With DFT (PBEsol), we obtain for Pd3Pt3Si8 in P2/m an average volume per atom of 15.7 Å³ per atom.

Calculations on tetragonal NaLiTlPO4 in I-4, No. 82 with WC yield an average volume per atom of 13.2 Å³ per atom.

With DFT (PBEsol), we obtain for orthorhombic Hf3NbCN2 in Imm2, No. 44 (-1% uniaxial strain along [001]) an average volume per atom of 12.8 Å³ per atom.

Calculations on monoclinic Hf2TiSnTe6S2 in P2/m, No. 10 with HSE06 hybrid DFT (remark: doubtful: it includes the strain energy of another functional's geometry) yield an E_form of -0.85 eV atom⁻¹.

With SevenNet-l3i5 (machine-learned potential), we obtain for hexagonal GdPd2Ga3 in P6/mmm, No. 191 an isotropic shear modulus μ (Hill approximation) of 34.07 GPa, an E_VRH of 92.94 GPa, an elastic stiffness constant C11 of 158.1 GPa, an elastic stiffness constant C12 of 87.88 GPa, an elastic stiffness constant C13 of 84.25 GPa and an elastic stiffness constant C33 of 200.6 GPa.

Calculations on hexagonal Zr6GeP2 in P-62m, No. 189 with SevenNet-0 (machine-learned potential) (remark: without LO-TO splitting) yield a highest phonon wavenumber at q = 0 (without LO–TO splitting) of 294 cm-1.

With SCAN+rVV10, we obtain for triclinic C10H24Cu2N4O8 in P-1, No. 2 (at 1 GPa) (remark: not the ground state) a largest local spin magnetic moment μ_spin of 0.635 μ_B.

Calculations on GaBSb2 in R3m with DFT (PBEsol) yield an E_form of 0.29 eV atom⁻¹.

Calculations on tetragonal MnCu4Al5 in P4/mmm, No. 123 (-0.75% biaxial strain in the (100) plane) with DFT (PBEsol) yield an average volume per atom of 12.7 Å³ per atom.

Calculations on trigonal KAg3ZnC6N6 in P312, No. 149 with evGW0@r2SCAN yield a calculated band-gap energy of 5.12 eV.

Calculations on orthorhombic inverse perovskite Ca3SiO in Pnma, No. 62 (at 4.5 GPa) with PET-OMat-S (machine-learned potential) yield an average volume per atom of 19.8 Å³ per atom. Experiment gives Ca3SiO (Pnma) at ambient pressure a volume of 20.98 Å³/atom (diffraction).

Calculations on trigonal NaLuTe2 in P3m1, No. 156 (P3m1 order with 25% unlike pairs) with r2SCAN meta-GGA yield an E_form of -1.15 eV atom⁻¹.

Calculations on monoclinic V5Pd7 in C2/m, No. 12 with BEEF-vdW (remark: doubtful: it includes the strain energy of another functional's geometry) yield an E_form of -0.13 eV atom⁻¹.

Calculations on tetragonal ordered PbMgSe0.5Te1.5 in P-4m2, No. 115 with HSE06 hybrid DFT yield a calculated Eg (direct) of 1.601 eV and a hole conductivity effective mass (directional harmonic mean) of 0.638 mₑ.

With DFT-LDA, we obtain for trigonal MoTi3S4Se4 in P3m1, No. 156 an electronic density of states near the Fermi level (within about 0.4 eV) of 0.423 states/eV per atom.

With GW (G0W0@HSE06), we obtain for Cd4Zn4Se7Te in Pmm2 (+3% shear strain between [001] and [100]) a calculated band-gap energy of 1.76 eV.

Calculations on monoclinic HgInAs in C2/m, No. 12 (+1.2% uniaxial strain along [001]) with DFT (PBEsol) yield an average volume per atom of 23.5 Å³ per atom.

With MACE-MPA-0 (machine-learned potential), we obtain for TcPdO4 in P21/c an average volume per atom of 11.5 Å³ per atom.

Calculations on hexagonal CeNiHg in P-62m, No. 189 with SevenNet-l3i5 (machine-learned potential) yield an average volume per atom of 20.8 Å³ per atom.

Calculations on tetragonal Co4AgTi5 in P4/mmm, No. 123 with DFT (PBEsol) yield an isotropic shear modulus μ (Hill approximation) of 50.23 GPa, an E_VRH of 136.6 GPa, an elastic stiffness constant C11 of 220.5 GPa, an elastic stiffness constant C12 of 130.8 GPa, an elastic stiffness constant C13 of 136.1 GPa and an elastic stiffness constant C33 of 209.5 GPa.

With HSEsol+SOC, we obtain for Sc4CdCu2Zn in R-3m (-0.75% biaxial strain in the (0001) plane) a calculated band-gap energy of 0.00 eV.

With r2SCAN meta-GGA, we obtain for monoclinic ordered PbS0.25Se0.25Te0.5 in C2, No. 5 (remark: doubtful) an electron effective mass m* of 0.19 mₑ.

With mBEEF, we obtain for orthorhombic ScFeCo in Imma, No. 74 an electronic density of states near the Fermi level (within about 0.2 eV) of 0.482 states/eV per atom, a spin polarisation near the Fermi level of -33.42 % and a largest local spin magnetic moment μ_spin of 2.560 μ_B.

With DFT (PBEsol), we obtain for monoclinic TaNi3Si2 in C2/m, No. 12 an average volume per atom of 12.2 Å³ per atom.